Crystal & Symmetry & System & Functional & Remark & Result & measured \\
\hline
MgS & P6$_{3}$mc, #186 & substitutional Br impurity at the S site (site 4 of 4), 1 in 24 & PBEsol & - & calculated widest gap near the Fermi level 2.910 eV; calculated gap between filled and empty levels 0.000 eV & - \\
WSSe & R3m & sheet, 3 layers & HSE06@PBE & doubtful & ionization energy 3.96 eV & - \\
In$_{2}$GaAsSb$_{2}$ & Pmn2$_{1}$, #31 & substitutional Sn impurity at the As site, 1 in 4 & PBEsol & - & lattice constant a 4.422 Å; lattice constant b 13.25 Å; lattice constant c 6.327 Å; mean distance from the doped site to its 4 nearest neighbours 2.727 Å; change in volume per atom 1.820 % & - \\
Mg$_{3}$Zn$_{2}$CdTe$_{6}$ & P31m, #157 & - & PBEsol & - & density 4.734 g/cm³; mean distance to the nearest neighbour 2.696 Å; lattice constant a 7.724 Å; lattice constant c 7.344 Å; mean distance from Zn to its 4 nearest neighbours 2.652 Å; mean distance from Cd to its 4 nearest neighbours 2.836 Å & - \\
CoNiSi$_{4}$ & P4/mmm, #123 & neutral Co vacancy defect, 24-atom cell, from the pure elements & LDA & doubtful: it includes the strain energy of another functional's geometry & formation energy 3.49 eV & - \\
Ti$_{3}$F$_{6}$Br$_{4}$Cl$_{2}$ & C2/m, #12 & - & optB88-vdW & - & volume 24.0 Å³/atom & - \\
WSiC2 & P63mc & (11-20) surface, 4.7 Å film & PBEsol & - & work function 4.77 eV & - \\
CoCu & P$\bar{6}$m2, #187 & - & MEAM (force field) & - & elastic constant C44 52.07 GPa & - \\
CuAl$_{7}$ & C2/m, #12 & substitutional Si impurity at the Al site (site 1 of 4), 1 in 21 & PBEsol & - & substitution energy 0.22 eV & - \\
Ti$_{6}$CN$_{5}$ & P$\bar{1}$, #2 & - & LDA & - & density of states within about 0.4 eV of the Fermi level 0.388 states/eV per atom & - \\
perovskite KMgF$_{3}$ & - & substitutional Bi impurity at the Mg site, 12.5% Bi & PBEsol & doubtful & largest spin moment on one atom 0.121 μB & - \\
MoS2 & - & sheet & GFN1-xTB (tight binding) & - & mean in-plane Young's modulus of the sheet 78.79 N/m & - \\
Al$_{2}$NP & R3m, #160 & (11$\bar{2}$0) slab, 3.4 Å film & HSE06 & - & ionization energy 6.47 eV & - \\
VF$_{2}$ & P4$_{2}$/mnm, #136 & under +0.5% of biaxial strain in the (001) plane & PW91 & - & largest spin moment on one atom 2.725 μB & - \\
GaAl$_{2}$ & C2/c, #15 & neutral Al vacancy defect (site 2 of 2), 36-atom cell & PBEsol & - & mean outward shift of the defect site's first shell of neighbours -0.056 Å; largest shift of a host atom 0.150 Å & - \\
Cr3TaCN3 & P3m1 & (11-20) surface, 4.1 Å film & r2SCAN & doubtful & surface energy 2.66 J/m2 & - \\
SrCaSi & Pnma, #62 & (010) slab, 4.9 Å film & PBE & doubtful: it includes the strain energy of another functional's geometry & surface energy 0.53 J/m2 & - \\
TiSiO$_{4}$ & P321, #150 & substitutional Ga impurity at the Si site, 1 in 6 & MACE-MPA-0 (machine-learned potential) & - & substitution energy 4.40 eV & - \\
TaVO$_{4}$ & Cmmm, #65 & substitutional Cl impurity at the O site (next to 1 Ta and 2 V), 25% Cl & HSE06 & - & net spin moment of the cell 3 μB; largest spin moment on one atom 2.082 μB & - \\
alpha-GeTe & R3m & (11-20) surface, 16.9 Å film & r2SCAN & - & calculated band gap 0.80 eV & bulk GeTe (distorted rock salt, R3m): band gap 0.6 eV \\
ordered ZnS$_{0.8}$Te$_{0.2}$ & I$\bar{4}$m2, #119 & - & PBEsol & - & hole mass (harmonic mean over directions) 0.454 m_e & - \\
Al$_{3}$N$_{2}$As & Cm, #8 & substitutional S impurity at the As site, 1 in 5 & r2SCAN & doubtful: it includes the strain energy of another functional's geometry & substitution energy -1.39 eV & - \\
Au$_{4}$NI & I$\bar{4}$m2, #119 & (100) slab, 7.2 Å film & PET-MAD-S 1.6 (machine-learned potential) & - & surface energy -0.11 J/m2 & - \\
ordered Cd$_{0.5}$Zn$_{0.5}$Te & P3m1, #156 & - & HSE06@PBE & - & calculated smallest direct gap 1.340 eV & - \\
TiAgAl$_{2}$ & P4/mmm, #123 & (110) slab, 8.1 Å film & PBE & - & calculated band gap 0.00 eV & - \\
AlTaO$_{4}$ & Pbcn, #60 & (010) slab, 16.9 Å film & HSE06@PBE & - & ionization energy 8.33 eV & - \\
HfSTe & P3m1, #156 & atomically thin sheet, 5 layers & r2SCAN+rVV10+SOC & - & density of states within about 0.2 eV of the Fermi level 0.159 states/eV per atom & - \\
B27 TiSi & - & (100) slab, 6.5 Å film & rVV10 & doubtful & density of states within about 0.2 eV of the Fermi level 0.588 states/eV per atom & - \\
BiSb3SeSTe4 & - & ultrathin sheet & PBE & - & ionization energy 5.16 eV & - \\
ordered AlP$_{0.5}$As$_{0.5}$ & R3m, #160 & (11$\bar{2}$0) slab, 4.0 Å film & r2SCAN & - & electron affinity 3.66 eV & - \\
Li2FeCoO4 & C2/m & - & MACE-MPA-0 (machine-learned potential) & - & shear modulus (Hill average) 53.61 GPa; Young's modulus (Hill average) 136.3 GPa & - \\
WNbTe3S & - & 2D sheet & PBEsol & doubtful & density of states within about 0.4 eV of the Fermi level 0.545 states/eV per atom & - \\